Simulation summary

| crystal | space group | case | experiment | functional | remark | result |
|---|---|---|---|---|---|---|
| IrNi<sub>3</sub>Si<sub>2</sub> | P-3m1 | - | - | DFT (PBE) | - | crystal density 10.06 g/cm3; average nearest-neighbor distance ⟨d<sub>NN</sub>⟩ 2.381 Å; cell parameter a 3.947 Å; c lattice constant 5.192 Å; mean bond length between the Ir site and its 14 nearest neighbours 2.648 Å |
| Te | Pm-3m | - | Te (rhombic): density = 6.24 g/cm³ (293 K) | PBE+D3(BJ) | - | crystal density 6.758 g/cm3; average nearest-neighbor distance ⟨d<sub>NN</sub>⟩ 3.153 Å; cell parameter a 3.153 Å; minimum distance from Te to any other atom 3.153 Å |
| Ba<sub>3</sub>ZnP<sub>2</sub>Se | P4/mmm | - | - | DFT (PBE) | - | crystal density 4.237 g/cm3; average nearest-neighbor distance ⟨d<sub>NN</sub>⟩ 2.795 Å; cell parameter a 4.692 Å; c lattice constant 11.01 Å; mean bond length between the Se site and its 6 nearest neighbours 3.280 Å |
| SnGe<sub>3</sub>Si<sub>2</sub>Sb<sub>8</sub> | Pm | - | - | DFT (PBEsol) | - | crystal density 5.545 g/cm3; average nearest-neighbor distance ⟨d<sub>NN</sub>⟩ 2.648 Å; cell parameter a 10.67 Å; unit-cell edge length b 3.977 Å; c lattice constant 10.90 Å; conventional unit cell angle β 117.7 deg |
| Mg2BiTaN4 | I-4m2 | - | - | DFT (PBEsol) | - | crystal density 8.549 g/cm3; average nearest-neighbor distance ⟨d<sub>NN</sub>⟩ 2.192 Å; cell parameter a 4.498 Å; c lattice constant 9.494 Å; mean bond length between the Ta site and its 6 nearest neighbours 2.195 Å |
| spinel MnCr<sub>2</sub>S<sub>4</sub> | - | - | a = 10.06 Å (spinel) | r2SCAN meta-GGA | not the ground state | crystal density 3.671 g/cm3; average nearest-neighbor distance ⟨d<sub>NN</sub>⟩ 2.398 Å; cell parameter a 10.13 Å; mean bond length between the Mn site and its 4 nearest neighbours 2.387 Å |
| GaAlSb2 | F-43m | - | - | DFT-LDA | - | crystal density 4.990 g/cm3; average nearest-neighbor distance ⟨d<sub>NN</sub>⟩ 2.633 Å; cell parameter a 12.19 Å |
| Ag5AuSn2 | Amm2 | - | - | DFT (PBEsol) | - | crystal density 11.09 g/cm3; average nearest-neighbor distance ⟨d<sub>NN</sub>⟩ 2.904 Å; cell parameter a 4.738 Å; unit-cell edge length b 5.939 Å; c lattice constant 10.36 Å; mean bond length between the Ag site and its 12 nearest neighbours 2.951 Å |
| MgHg<sub>2</sub>ZnO<sub>4</sub> | Pmmm | - | - | r2SCAN meta-GGA | - | crystal density 9.189 g/cm3; average nearest-neighbor distance ⟨d<sub>NN</sub>⟩ 2.308 Å; cell parameter a 3.299 Å; unit-cell edge length b 4.617 Å; c lattice constant 6.583 Å; mean bond length between the Hg site and its 6 nearest neighbours 2.323 Å |
| TlAlPAs | R3m | - | - | DFT-LDA | - | crystal density 5.794 g/cm3; average nearest-neighbor distance ⟨d<sub>NN</sub>⟩ 2.466 Å; cell parameter a 4.078 Å; c lattice constant 20.13 Å; mean bond length between the Tl site and its 4 nearest neighbours 2.582 Å |
| CuNiSn<sub>2</sub> | P-3m1 | - | - | DFT (PBE) | - | crystal density 8.132 g/cm3; average nearest-neighbor distance ⟨d<sub>NN</sub>⟩ 2.600 Å; cell parameter a 4.065 Å; c lattice constant 5.133 Å; mean bond length between the Cu site and its 8 nearest neighbours 2.679 Å |
| B1 CrN | - | - | density = 6.1 g/cm³ (NaCl type, X-ray density, X-ray powder diffraction), a = 4.15 Å (cubic rock salt, 300 K) | DFT (PBEsol) | not the ground state | crystal density 6.618 g/cm3; average nearest-neighbor distance ⟨d<sub>NN</sub>⟩ 2.023 Å; cell parameter a 4.046 Å; mean bond length between the Cr site and its 6 nearest neighbours 2.023 Å |
| LiSbF<sub>2</sub>Br<sub>2</sub> | P4mm | - | - | PBE+D3(BJ) | - | crystal density 4.627 g/cm3; average nearest-neighbor distance ⟨d<sub>NN</sub>⟩ 2.447 Å; cell parameter a 3.791 Å; c lattice constant 8.153 Å; mean bond length between the Li site and its 5 nearest neighbours 2.706 Å |
| Cd<sub>4</sub>Sb<sub>2</sub>O | I4/mmm | - | - | DFT (PBEsol) | - | crystal density 7.531 g/cm3; average nearest-neighbor distance ⟨d<sub>NN</sub>⟩ 2.460 Å; cell parameter a 4.695 Å; c lattice constant 14.19 Å; average distance from the Cd site to its first coordination shell 2.338 Å |
| CdF<sub>2</sub> | P4<sub>2</sub>/mnm | - | CdF2 (Fm-3m): density = 6.33 g/cm³ (298 K) | r2SCAN meta-GGA | - | crystal density 5.402 g/cm3; average nearest-neighbor distance ⟨d<sub>NN</sub>⟩ 2.221 Å; cell parameter a 5.116 Å; c lattice constant 3.533 Å; minimum distance from Cd to any other atom 2.221 Å |
| CoW2Ge3Si3 | I4mm | - | - | r2SCAN meta-GGA | - | crystal density 9.807 g/cm3; average nearest-neighbor distance ⟨d<sub>NN</sub>⟩ 2.503 Å; cell parameter a 3.262 Å; c lattice constant 23.20 Å; mean bond length between the Co site and its 10 nearest neighbours 2.560 Å |
| NaCl-type SnSe | - | - | a = 5.99 Å (NaCl type, 298 K); SnSe (Pnma): density = 6.13 g/cm³ | DFT (PBEsol) | - | crystal density 6.230 g/cm3; average nearest-neighbor distance ⟨d<sub>NN</sub>⟩ 2.975 Å; cell parameter a 5.951 Å; mean bond length between the Sn site and its 6 nearest neighbours 2.975 Å |
| HfZrSn2O8 | I-4 | - | - | DFT (PBEsol) | - | crystal density 7.792 g/cm3; average nearest-neighbor distance ⟨d<sub>NN</sub>⟩ 2.014 Å; cell parameter a 5.071 Å; c lattice constant 10.53 Å; mean bond length between the Sn site and its 4 nearest neighbours 1.991 Å |
| ZrMoS<sub>5</sub> | I4mm | under 4 GPa | - | DFT (PBEsol) | - | crystal density 3.625 g/cm3; average nearest-neighbor distance ⟨d<sub>NN</sub>⟩ 2.259 Å; d<sub>min</sub>(S–first shell) 2.053 Å; distance from sulfur to the furthest atom in its first coordination sphere 2.524 Å; ΔV/V<sub>0</sub> -34.18 % |
| CeZrNi4 | F-43m | -1% biaxial strain in the (001) plane | - | DFT (PBEsol) | - | crystal density 9.211 g/cm3; average nearest-neighbor distance ⟨d<sub>NN</sub>⟩ 2.578 Å; d<sub>min</sub>(Zr–first shell) 2.867 Å; distance from zirconium to the furthest atom in its first coordination sphere 3.011 Å; strain perpendicular to the (001) plane 1.129 % |
| ZrN | P6<sub>3</sub>/mmc | - | ZrN (cubic, Fm-3m): density = 7.32 g/cm³ (293 K) | DFT (PBEsol) | - | crystal density 7.128 g/cm3; average nearest-neighbor distance ⟨d<sub>NN</sub>⟩ 2.310 Å; cell parameter a 3.168 Å; c lattice constant 5.641 Å; mean bond length between the Zr site and its 6 nearest neighbours 2.310 Å |
| HFeS<sub>2</sub> | Cmcm | - | - | DFT (PBEsol) | doubtful | crystal density 3.785 g/cm3; average nearest-neighbor distance ⟨d<sub>NN</sub>⟩ 1.915 Å; cell parameter a 3.329 Å; unit-cell edge length b 14.65 Å; c lattice constant 4.353 Å; average distance from the S site to its first coordination shell 2.056 Å |
| hcp Nb | P6<sub>3</sub>/mmc | - | Nb (Im-3m): density = 8.6 g/cm³ (wire) | DFT-LDA | - | crystal density 8.809 g/cm3; average nearest-neighbor distance ⟨d<sub>NN</sub>⟩ 2.799 Å; cell parameter a 2.799 Å; c lattice constant 5.164 Å; mean bond length between the Nb site and its 12 nearest neighbours 2.922 Å |
| GeHf<sub>2</sub>N<sub>4</sub> | Pm | - | - | DFT (PBE) | - | crystal density 7.467 g/cm3; average nearest-neighbor distance ⟨d<sub>NN</sub>⟩ 1.954 Å; cell parameter a 8.351 Å; unit-cell edge length b 3.392 Å; c lattice constant 8.468 Å; conventional unit cell angle β 115.8 deg |